In the lab, CaMg(CO3)2 (R-3) shows a shear modulus of 45.7 GPa (dolomite, 298 K, Voigt-Reuss-Hill average), a Young's modulus of 116.6 GPa (dolomite), a Poisson's ratio of 0.3 (dolomite), a C11 of 206 GPa (Brillouin scattering), a C12 of 71 GPa (dolomite, 298 K) and a C13 of 59 GPa (Brillouin scattering). According to HSE06, dolomite calcium magnesium carbonate (R-3) has an isotropic shear modulus of 47.1 GPa, an isotropic Young's modulus of 121 GPa, an isotropic Poisson's ratio of 0.287, an elastic constant C11 of 205 GPa, an elastic constant C12 of 68.4 GPa and an elastic constant C13 of 57.5 GPa.
Experiment gives CuCrO2 (R-3m) a C11 of 242 GPa (experimental value quoted from Aktas et al.). According to HSE06+D3, CuCrO2 (R-3m) has an isotropic shear modulus of 59.2 GPa, an isotropic Young's modulus of 160 GPa, an isotropic Poisson's ratio of 0.352, an elastic constant C11 of 258 GPa, an elastic constant C12 of 83.6 GPa and an elastic constant C13 of 134 GPa.
In the lab, Fe3Si (Fm-3m) shows a shear modulus of 88 GPa (experimental value quoted from Rausch and Kayser), a Young's modulus of 200 GPa (polycrystal, 293 K, flexural resonance), a C11 of 232 GPa (single crystal, 293 K, ultrasonic) and a C12 of 156.27 GPa (DO3). According to optB86b-vdW, gupeiite (triiron silicide) has an isotropic shear modulus of 103 GPa, an isotropic Young's modulus of 269 GPa, an isotropic Poisson's ratio of 0.304, an elastic constant C11 of 307 GPa, an elastic constant C12 of 190 GPa and an elastic constant C13 of 190 GPa.
Experimentally, Ni2SiO4 (Fd-3m) has a shear modulus of 106 GPa (spinel, single crystal, 298 K), a C11 of 366 GPa (spinel, single crystal, 298 K) and a C12 of 155 GPa (single crystal, 293 K, Brillouin spectroscopy). Experimentally, Ni2SiO4 (olivine, Pnma) has a Poisson's ratio of 0.29 (single crystal, 298 K, Hill average of single-crystal constants, Brillouin scattering). At the PBE0 level, Ni2SiO4 (Fd-3m) shows an isotropic shear modulus of 110 GPa, an isotropic Young's modulus of 283 GPa, an isotropic Poisson's ratio of 0.290, an elastic constant C11 of 372 GPa, an elastic constant C12 of 151 GPa and an elastic constant C13 of 151 GPa.
As measured, EuTiO3 (Pm-3m) has a Young's modulus of 280 GPa (from the resonant ultrasound elastic moduli of Li et al.), a C11 of 307.2 GPa (cubic perovskite, single crystal, 288 K, resonant ultrasound spectroscopy) and a C12 of 107.1 GPa (at 288 K, by resonant ultrasound spectroscopy, on a single crystal). At the r²SCAN+rVV10 level, cubic europium titanate shows an isotropic shear modulus of 117 GPa, an isotropic Young's modulus of 294 GPa, an isotropic Poisson's ratio of 0.256, an elastic constant C11 of 378 GPa, an elastic constant C12 of 113 GPa and an elastic constant C13 of 113 GPa.
According to r²SCAN+D3, dimorphite (tetraarsenic trisulfide) has an isotropic shear modulus of 5.98 GPa, an isotropic Young's modulus of 15.2 GPa, an isotropic Poisson's ratio of 0.267, an elastic constant C11 of 18.9 GPa, an elastic constant C12 of 7.8 GPa and an elastic constant C13 of 7.1 GPa.
According to B3LYP, gadolinium iron borate (R32) has an isotropic shear modulus of 61.0 GPa, an isotropic Young's modulus of 164 GPa, an isotropic Poisson's ratio of 0.341, an elastic constant C11 of 324 GPa, an elastic constant C12 of 176 GPa and an elastic constant C13 of 101 GPa.
Experimentally, Mo2N (fcc, Fm-3m) has a Young's modulus of 401 GPa (film, nanoindentation). According to optB86b-vdW, tetragonal dimolybdenum nitride has an isotropic shear modulus of 98.7 GPa, an isotropic Young's modulus of 268 GPa, an isotropic Poisson's ratio of 0.357, an elastic constant C11 of 571 GPa, an elastic constant C12 of 150 GPa and an elastic constant C13 of 243 GPa.
As measured, W (Im-3m) has a shear modulus of 150 GPa, a Young's modulus of 410 GPa (bcc), a Poisson's ratio of 0.28 (bcc), a C11 of 501 GPa (bcc, single crystal, 298 K) and a C12 of 198 GPa (bcc). According to B3LYP, bcc tungsten has an isotropic shear modulus of 157 GPa, an isotropic Young's modulus of 403 GPa, an isotropic Poisson's ratio of 0.283, an elastic constant C11 of 537 GPa, an elastic constant C12 of 195 GPa and an elastic constant C13 of 195 GPa.
Experimentally, WSi2 (I4/mmm) has a shear modulus of 204 GPa, a Young's modulus of 468 GPa, a Poisson's ratio of 0.15 (single crystal, ultrasonic pulse echo at room temperature), a C11 of 442.8 GPa, a C12 of 121.7 GPa and a C13 of 81 GPa. At the RPBE level, C11b tungsten disilicide shows an isotropic shear modulus of 185 GPa, an isotropic Young's modulus of 431 GPa, an isotropic Poisson's ratio of 0.163, an elastic constant C11 of 409 GPa, an elastic constant C12 of 112 GPa and an elastic constant C13 of 90.1 GPa.
Experimentally, TlBr (Pm-3m) has a shear modulus of 8.8 GPa, a Young's modulus of 23 GPa, a Poisson's ratio of 0.33, a C11 of 37.8 GPa (cubic, single crystal, 293 K) and a C12 of 14.58 GPa (cubic, single crystal, 298 K). At the revTPSS level, CsCl-type TlBr (Pm-3m) shows an isotropic shear modulus of 11.6 GPa, an isotropic Young's modulus of 30.0 GPa, an isotropic Poisson's ratio of 0.291, an elastic constant C11 of 40.4 GPa, an elastic constant C12 of 15.8 GPa and an elastic constant C13 of 15.8 GPa.
According to PBE0, RbTi<sub>2</sub>(PO<sub>4</sub>)<sub>3</sub> (R-3c) has an isotropic shear modulus of 64.7 GPa, an isotropic Young's modulus of 167 GPa, an isotropic Poisson's ratio of 0.291, an elastic constant C11 of 187 GPa, an elastic constant C12 of 77.3 GPa and an elastic constant C13 of 112 GPa.